Computed values

Crystal & Space group & System & experiment & Method & Remark & Result \\
\hline
gallium aluminum nitride (GaAl$_5$N$_6$) & P31m & neutral N vacancy (V$_{\mathrm{N}}$) (site 3 of 3), supercell of 36 atoms & - & DFT-PBE & - & mean outward shift of the defect site's first shell of neighbours -0.025 Å; largest shift of a host atom 0.074 Å \\
titanium vanadium oxide (TiVO$_4$) & Cmmm & (100) face, film thickness 6.5 Å & - & DFT-PBE & - & surface energy 0.15 J/m² \\
GaB2As3 & Imm2 & (100) surface, 5.4 Å film & - & DFT-r2SCAN & - & computed band gap 0.23 eV \\
InAlNSb & P3m1 & (11-20) surface, 5.9 Å film & - & DFT-PBE & doubtful & density of states within about 0.2 eV of the Fermi level 0.102 states/eV per atom \\
La2MnFeSn2 & P-4m2 & - & - & DFT-PBE & - & density of states within about 0.4 eV of the Fermi level 1.154 states/eV per atom; spin polarisation near the Fermi level -43.32 %; largest spin moment on one atom 3.524 μB \\
Ti$_2$CN & R-3m & (11-20) face, film thickness 9.1 Å & - & vdW-DF2 & - & density of states within about 0.2 eV of the Fermi level 0.485 states/eV per atom \\
calcium zinc antimonide (CaZn$_2$Sb$_2$) & P-3m1 & - & volume = 25.50 Å³/atom (diffraction) & DFT-PBEsol & - & volume 24.8 Å³ per atom \\
molybdenum cobalt boride (MoCo$_2$B$_4$) & - & (001) slab, thickness ≈ 12 Å, Mn substituted for the outermost Co & - & DFT-PBEsol & - & work function 4.62 eV \\
orthorhombic lanthanum scandate & Pnma & (100) face, film thickness 5.8 Å & - & DFT-PBEsol & - & mean distance to the nearest neighbour 2.072 Å; distance between the film's outermost nuclei 4.682 Å; shortest distance between two atoms 1.979 Å \\
indium gallium arsenide (InGaAs$_2$) & Pmn2$_1$ & (100) face, film thickness 6.2 Å & - & HSEsol & - & electron affinity 4.52 eV \\
cobalt(II) selenide (CoSe) & P6$_3$/mmc & (10-10) face, film thickness 6.2 Å & - & DFT-PBEsol & - & work function 5.00 eV \\
zinc-blende CuCl & F-43m & - & volume = 19.90 Å³/atom (diffraction) & DFT-PBEsol & - & volume 18.7 Å³ per atom \\
hexagonal La2O3 & P-3m1 & (0001) surface, 18.5 Å film & - & DFT-PBE & - & surface energy 0.64 J/m² \\
silica (SiO$_2$) & Pna2$_1$ & (100) face, film thickness 10.3 Å & SiO2 (phase not stated): mean surface energy = 0.287 J/m² & DFT-PBEsol & doubtful: it includes the strain energy of another functional's geometry & surface energy 2.04 J/m² \\
tin cadmium selenide (SnCdSe$_2$) & P4/mmm & substitutional Al impurity at the Cd site (Al$_{\mathrm{Cd}}$), 1 of 8 replaced & - & TPSS & doubtful: it includes the strain energy of another functional's geometry & substitution energy 0.05 eV \\
gallium aluminum arsenide (Ga$_2$AlAs$_3$) & P2$_1$ & neutral Ga vacancy (V$_{\mathrm{Ga}}$) (site 1 of 2), 24-atom cell, chemical potentials of the pure elements & - & PET-OMAD-S+D3(BJ) (machine-learned potential) & - & formation energy 3.32 eV \\
intermetallic TiTaRu$_2$ & Fm-3m & neutral Ta vacancy (V$_{\mathrm{Ta}}$), supercell of 32 atoms & - & DFT-r2SCAN & doubtful & density of states within about 0.4 eV of the Fermi level 0.434 states/eV per atom \\
NbSTe & R3m & - & - & MS2 & - & density of states within about 0.2 eV of the Fermi level 0.930 states/eV per atom; mean Fermi velocity 2.283 10⁵ m/s \\
yttrium niobate (YNbO$_4$) & P2$_1$ & substitutional La impurity at the Y site (La$_{\mathrm{Y}}$), 1 of 4 replaced & - & DFT-PBEsol & - & lattice constant a 5.200 Å; lattice constant b 5.189 Å; lattice constant c 5.353 Å; mean distance from the doped site to its 7 nearest neighbours 2.414 Å; change in volume per atom 1.614 % \\
Al$_3$InPAs$_3$ & Pm & neutral In-on-Al antisite (In$_{\mathrm{Al}}$) (next to 4 As), 32-atom cell, chemical potentials of the pure elements & - & AM05 & doubtful: it includes the strain energy of another functional's geometry & formation energy 0.60 eV \\
TiHfTaNbO$_8$ & P-1 & - & - & PBEsol+U & doubtful: the cell and its end members may not have kept one structure & energy of mixing from TiHf2NbO8 and TiTa2NbO8 in the C2/m structure -24.27 meV/atom \\
scandium aluminum nitride (Sc$_2$AlN$_3$) & - & (001) slab, film thickness ~13 Å & - & DFT-PBE & - & ionization energy 3.06 eV \\
SiGe3 & P3m1 & - & - & DFT-PBE & - & formation energy 0.04 eV per atom \\
α-quartz GeO2 & P3221 & (0001) surface, 7.5 Å film & - & DFT-PBE & - & ionization energy 8.13 eV \\
Mn2P & P-62m & Se substituting for P (site 1 of 2), 16.7% Se & - & r2SCAN+rVV10 & - & density of states within about 0.4 eV of the Fermi level 0.603 states/eV per atom; spin polarisation near the Fermi level -46.09 %; net spin moment of the cell 30.35 μB; largest spin moment on one atom 3.165 μB \\
niobium vanadium phosphide (NbVP$_2$) & Imm2 & (010) face, film thickness 6.6 Å & - & DFT-PBE & - & density of states within about 0.2 eV of the Fermi level 0.654 states/eV per atom \\
intermetallic Fe$_3$Ni$_2$ & R-3m & (0001) face, film thickness 4.1 Å & - & DFT-PBE & - & surface energy 2.19 J/m² \\
intermetallic Au$_2$CuSn$_3$ & R-3c & (11-20) face, film thickness 7.4 Å & - & DFT-PBEsol & doubtful & density of states within about 0.2 eV of the Fermi level 0.582 states/eV per atom \\
hafnium titanium oxide (HfTi$_3$O$_8$) & C222 & - & - & mBJ & - & computed widest gap near the Fermi level 3.254 eV; computed gap between filled and empty levels 3.254 eV \\
Hf4Al2CN & P-3m1 & (11-20) surface, 8.0 Å film & - & DFT-PBEsol & - & surface energy 2.40 J/m² \\
Cd$_2$SSe & R-3m & (11-20) face, film thickness 7.9 Å & - & revPBE & doubtful: it includes the strain energy of another functional's geometry & surface energy 0.31 J/m² \\
Sn$_2$SiGeO$_8$ & P1 & - & - & revPBE & - & energy of mixing from SnSiO4 and SnGeO4 in the C2 structure 6.523 meV/atom \\